Simulation summary

VOF2 in P1 / DFT-HSE06 / computed band gap: 2.41 eV
C3H5N3O2 in Pna21 / DFT-HSE06 / computed band gap: 5.85 eV
orthorhombic BaCu2GeS4 in I222 / DFT-HSE06 / computed band gap: 1.73 eV [measured: BaCu2GeS4 (trigonal): band gap = 2.47 eV]
rhombohedral Na2Sr(CO3)2 in R-3 / DFT-HSE06 / computed band gap: 6.14 eV
monoclinic K4PaNp3O12 in C2/m / DFT-HSE06 / computed band gap: 3.01 eV
zinc sulfide polytype 54R / DFT-HSE06 / computed band gap: 3.39 eV [measured: ZnS (sphalerite, F-43m): band gap = 3.6 eV (at Γ)]
FeP4O12 in Pnma / DFT-HSE06 / computed band gap: 2.69 eV
monoclinic Cs3Rb2OsO6 in C2/m / DFT-HSE06 / computed band gap: 1.30 eV
monoclinic La3AgIn3 in C2/m / DFT-r2SCAN / computed band gap: 0.00 eV
monoclinic Mg(H2SO4)2(HSO4)2 in P21/c / r²SCAN+rVV10 / computed band gap: 6.96 eV
trigonal CsLiSbCl6 in P312 / DFT-HSE06 / computed band gap: 0.91 eV
orthorhombic TlCaVF6 in Imma / DFT-HSE06 / computed band gap: 3.61 eV
trigonal NaPuBe2H8 in P-3 / DFT-HSE06 / computed band gap: 1.97 eV
β-LaYbS3 / DFT-HSE06 / computed band gap: 1.65 eV [measured: LaYbS3 (Pnma): band gap = 1.6 eV (diffuse reflectance)]
RbNa2H3 in Immm / DFT-HSE06 / computed band gap: 4.06 eV
CsMgPO4 in P21/c / DFT-HSE06 / computed band gap: 6.43 eV
orthorhombic Ag3CrF8 in C222 / DFT-HSE06 / computed band gap: 0.74 eV
monoclinic Ca4PNBr2 in P2/m / DFT-HSE06 / computed band gap: 2.16 eV
Rb2Zn2Te2S in C2/m / DFT-HSE06 / computed band gap: 2.41 eV
rhombohedral HgSn2I4 in R-3m / r²SCAN+rVV10 / computed band gap: 1.77 eV
tetragonal Cs4InSbBr12 in P4/mmm / DFT-HSE06 / computed band gap: 0.96 eV
KTlTiF6 in P312 / DFT-HSE06 / computed band gap: 5.28 eV
rhombohedral calcium titanate (CaTiO3) in R-3 / DFT-HSE06 / computed band gap: 5.43 eV [measured: CaTiO3 (perovskite): band gap = 3.5 eV (approximate value)]
Mn2H2I7 in P1 / r²SCAN+U+rVV10 / computed band gap: 0.00 eV
tetragonal Cs2PaBr5Cl in I4mm / DFT-HSE06 / computed band gap: 3.31 eV
orthorhombic K2Cu2TiTe4 in C222 / DFT-HSE06 / computed band gap: 1.35 eV
tetragonal CsMnBr2Cl in P4/mmm / DFT-HSE06 / computed band gap: 4.42 eV
monoclinic Tl2Au2ThTe4 in C2/m / r²SCAN+rVV10 / computed band gap: 0.71 eV
monoclinic Li2CoCrS4 in C2/m / DFT-HSE06 / computed band gap: 1.86 eV
monoclinic SnNbI6 in C2/m / DFT-HSE06 / computed band gap: 0.86 eV
rhombohedral RbYBe2Br8 in R-3 / DFT-HSE06 / computed band gap: 4.32 eV
orthorhombic CsLi2Sb in Pmmn / r²SCAN+rVV10 / computed band gap: 1.22 eV